compound; symmetry; case; method; remark; highest optical phonon frequency at Γ [cm^-1]; measured
manganese bismuth; P63/mmc; -; r2SCAN meta-GGA; without LO-TO splitting; 214; -
ordered WS1.5Se0.5; P-3m1; (0001) plane strained biaxially by +2.4%; PBE+D3(BJ); without LO-TO splitting; 420; -
Sn2GeSi5; Cmm2; -; GFN1-xTB (tight binding); without LO-TO splitting; 467; -
BN2Sc; P3m1; -; DFT (PBEsol); without LO-TO splitting; 1064; -
ordered HgS0.5Se0.5; P63mc; -; r2SCAN meta-GGA; without LO-TO splitting; 254; -
ScCl3; R-3; -; DFT-LDA; without LO-TO splitting; 369; -
O6Pb2ScTa; Pmm2; (001) plane strained biaxially by -0.5%; DFT (PBEsol); without LO-TO splitting; 753; unstrained O6Pb2ScTa (Fm-3m): highest zone-centre phonon = 823 cm⁻¹ (single crystal, Raman scattering)
CoMnPd2; Cm; -; MACE-MPA-0 (machine-learned potential); without LO-TO splitting; 197; -
ordered Ga0.5Al0.5As0.5Sb0.5; R3m; +4.5% shear, axes [1-100] and [11-20]; SevenNet-l3i5+D3(BJ) (machine-learned potential); without LO-TO splitting; 314; -
wurtzite AlP; P63mc; -1.2% biaxial strain in the (11-20) plane; GFN1-xTB (tight binding); without LO-TO splitting; 384; -
NTiW; P31m; -; PET-MAD-S 1.6 (machine-learned potential); without LO-TO splitting; 638; -
ordered MgSn0.5Si0.5O3; R3; -; MACE-MPA-0 (machine-learned potential); without LO-TO splitting; 679; -
fluorite calcium fluoride; -; (001) plane strained biaxially by -1%; DFT (PBE); without LO-TO splitting; 318; unstrained CaF2 (fluorite, Fm-3m): highest zone-centre phonon = 320 cm⁻¹ (Raman spectroscopy)
ordered Ge0.25Si0.75; P2/m; -; PET-OMAD-S (machine-learned potential); without LO-TO splitting; 488; Ge0.25Si0.75 (diamond-type random alloy, Fd-3m): highest zone-centre phonon = 502 cm⁻¹ (film, 300 K, Raman scattering)
Zr2V3W4Mo; Cmm2; -; MACE-MPA-0 (machine-learned potential); without LO-TO splitting; 245; -
S2SeTe3Zn6; P31m; -; Stillinger-Weber (force field); without LO-TO splitting; 412; -